DFT results

Within PET-OMat-S (machine-learned potential), GeBi2Se4 (space group No. 160) (remark: doubtful: it includes the strain energy of another functional's geometry) is found to have a formation energy of -0.3 eV per atom.
SiSe2 (space group No. 72) was studied in DFT (LDA) (remark: doubtful: it includes the strain energy of another functional's geometry), where its formation energy equals -0.4 eV per atom. Experiment gives it a formation enthalpy of -180 kJ/mol (298 K, thermochemical tables).